## trigonal Nb$_{2}$C (diniobium carbide) (space group P$\bar{3}$m1, No. 164), isolated Sc solute atom
DFT (r2SCAN) results
enthalpy of dissolution per Sc atom: 0.09 eV
solution energy of Sc at the solubility limit: 0.43 eV
relaxation volume of the Sc solute: 2.5 Å3

## anti-NiAs-type niobium nitride, H interstitial (H$_{i}$)
DFT (r2SCAN) results
single-atom hydrogen binding energy in the host: -1.11 eV
volume change on inserting one H atom: 2.9 Å3
net cell magnetic moment change ΔM for one added H atom: 0.00 Bohr magnetons

## orthorhombic CsDyZnSe3 (space group Cmcm)
r2SCAN+rVV10 results
atomic volume: 29.5 Å³ per atom
experiment: volume = 29.59 Å³/atom (153 K, diffraction)

## magnesium metagermanate ilmenite
G0W0 with the Bethe-Salpeter equation (from r2SCAN) results
remark: estimated for the indirect exciton, with the direct one at 6.74 eV
calculated E$_{g}$^opt (G0W0+BSE): 6.61 eV
experiment: MgGeO3 (Pbca): optical gap = 5.68 eV (polycrystal, 295 K, diffuse reflectance)

## cubic La$_{3}$As$_{4}$ (space group I$\bar{4}$3d, No. 220)
DFT (r2SCAN) results
ΔE$_{f}$: -1.36 eV atom⁻¹

## monoclinic Ca$_{16}$IrSi$_{7}$O$_{32}$ (space group Cm, No. 8)
hybrid DFT (HSE06) results
calculated band gap: 2.04 eV

## tetragonal Mn$_{6}$Zn$_{2}$CN (001) (space group P4/mmm, No. 123)
DFT (r2SCAN) results
surface energy σ: 1.34 J/m^2

## Li2Si3O7 (space group Pbcm)
r2SCAN+rVV10 results
atomic volume: 11.8 Å³ per atom
experiment: volume = 11.95 Å³/atom (298 K, diffraction)

## orthorhombic HfSiTe$_{4}$ (space group Cmc2$_{1}$, No. 36)
DFT (r2SCAN) results
energy separation to the next band at the valence band maximum: 0.28 eV

## rhombohedral Sc$_{3}$O$_{3}$(AsO$_{4}$) (space group R3m, No. 160)
hybrid DFT (HSE06) results
atomic volume: 13.6 Å³ per atom

## tetragonal Na$_{2}$NiH$_{4}$ (space group I4/mmm, No. 139)
DFT (PBEsol) results
atomic volume: 9.6 Å³ per atom

## orthorhombic TiCo$_{2}$B$_{4}$ (112) (space group Immm, No. 71)
RPBE results
non-dissociative H$_{2}$ adsorption energy with the RPBE functional: -0.16 eV

## orthorhombic Y$_{2}$AuGe (space group Amm2, No. 38)
PBEsol, for its lowest face results
specific surface energy: 0.96 J/m^2
WF: 2.92 eV

## monoclinic TiTe$_{3}$ (titanium tritelluride) (space group P2$_{1}$/m, No. 11), (101) surface plane
r2SCAN+rVV10 results
surface energy σ: 0.26 J/m^2

## cubic double perovskite Ba$_{2}$CaMoO$_{6}$ (100)
HSE06, as a correction to r2SCAN+rVV10 results
remark: edges about 0.4 eV deeper on a face of like energy
ionisation energy calculated with HSE06: 5.86 eV
EA (HSE06): 2.38 eV

## spinel CdSc$_{2}$S$_{4}$
r2SCANh results
ΔE$_{f}$: -1.87 eV atom⁻¹